Calculated properties

At the rev-vdW-DF2 level, tetragonal Ni4AuPdRh2Ge4 (I4mm) shows a density of states within about 0.4 eV of the Fermi level of 0.322 states/eV per atom.

According to PBEsol, rhombohedral Hf5GeN8 (R-3m) has a hole mass (harmonic mean over directions) of 0.604 m_e, a shear modulus (Hill average) of 80.95 GPa, a Young's modulus (Hill average) of 215.8 GPa, a highest zone-centre vibration of the computed cell of 819.4 cm⁻¹, an energy of mixing from Ge3N4 and Hf3N4 in the Fd-3m structure of 105.6 meV/atom and a Poisson's ratio (Hill average) of 0.333.

At the PBEsol level, tetragonal Al4Co5MnFe2 (I4/mmm) shows a net magnetic moment of 0.92 μB per atom.

At the PBEsol level, tetragonal Au2MgCaBa (I-4m2) shows a lowest optical phonon at the zone centre (negative if imaginary) of 49.66 cm⁻¹, a resistivity from phonons at 300 K (in the basal plane) of 32.05 μΩ cm, a resistivity from phonons at 300 K (along c) of 32.59 μΩ cm, an electron-phonon coupling constant λ of 0.423 and an electrons' mean free path at 300 K of 5.902 nm.

At the LDA level, cubic Ga4CdMgO8 (F-43m) shows a mean electron effective mass of 0.24 electron masses.

At the r²SCAN-L level, orthorhombic PtIr (Pmma) shows a volume of 15.2 Å³ per atom.

According to r2SCAN, tetragonal RuVSi (I4mm) has a theoretical band gap of 0.00 eV.

According to SevenNet-l3i5 (machine-learned potential), tetragonal NiPd2 (I4/mmm) (remark: doubtful: it relaxed to a cell whose proportions differ from the given one's by over 8%) has a shear modulus (Hill average) of 62.78 GPa, a Young's modulus (Hill average) of 169.4 GPa, an elastic constant C11 of 233.9 GPa, an elastic constant C12 of 134.8 GPa, an elastic constant C13 of 181.3 GPa and an elastic constant C33 of 247.5 GPa.

At the HSE06 level, tetragonal W2MgCaO8 (I-4) shows a theoretical band gap of 4.71 eV.

Experimentally, ZnTe (F-43m) has a thermal conductivity of 18 W/(m K) (300 K). At the PET-OMat-S+D3(BJ) (machine-learned potential) level, zincblende zinc telluride shows a mean lattice thermal conductivity at 300 K of 18.92 W/(m K) and a mean lattice thermal conductivity at 300 K with a single isotope of each element of 19.76 W/(m K).

At the r2SCAN level, cubic PdFr2H6 (Fm-3m) (at p = 2 GPa) shows a volume of 19.1 Å³ per atom.

At the SCAN level, Hf4Si3GeS4 (I-42m) (remark: doubtful: it includes the strain energy of another functional's geometry) shows a formation energy of -1.22 eV per atom.

According to LAK, tetragonal W6AlTa (P4/mmm) (remark: doubtful) has a density of states within about 0.2 eV of the Fermi level of 0.662 states/eV per atom.

According to GFN1-xTB (tight binding), monoclinic MoWSe4 (Cm) (remark: doubtful: it relaxed to a cell whose proportions differ from the given one's by over 8%) has a volume of 19.2 Å³ per atom.

At the PBEsol level, InAl3N2As2 (P3m1) shows a formation energy of -0.37 eV per atom.

According to r2SCAN, tetragonal SnCu2Au2Sb (I4mm) ((001) in-plane biaxial strain of +2%, no out-of-plane cell relaxation) has a lowest optical phonon at the zone centre (negative if imaginary) of -31.50 cm⁻¹.

According to r2SCAN, orthorhombic MgCaTe2 (Cmcm) has a hole mass (harmonic mean over directions) of 0.356 m_e.

At the PBEsol level, CaTlSbBr2Cl4 (C2) (remark: without LO-TO splitting) shows a highest zone-center phonon frequency of 237 cm⁻¹.

Experiment gives PtP2 (Pa-3) a volume of 15.40 Å³/atom (diffraction). According to MS-PBEl, pyrite-type PtP2 (Pa-3) has a volume of 15.5 Å³ per atom.

According to HSE06, orthorhombic Co2TaTiSi2 (Amm2) (-3.6% biaxial strain parallel to (010)) has a theoretical band gap of 0.00 eV.

At the PBEsol level, orthorhombic CdZnCl4 (P2221) (remark: doubtful: two programs disagree under PBEsol) shows a volume of 28.3 Å³ per atom.

When unstrained Ga2O3 (α, corundum, R-3c) is measured, the band gap is 5.1 eV. At the HSEsol level, corundum-type gallium oxide (+1% biaxial strain parallel to (10-10)) shows a theoretical band gap of 4.30 eV.

At the EV93 level, ScNiAs (F-43m) shows a mean electronic relative permittivity of 17.02, a long-wavelength refractive index (mean over directions) of 4.126 and a birefringence (extraordinary less ordinary index) of 0.000.

At the PBEsol level, orthorhombic Zn3Cd2S2Se3 (Imm2) (+0.5% biaxial strain parallel to (001)) shows a volume of 23.2 Å³ per atom.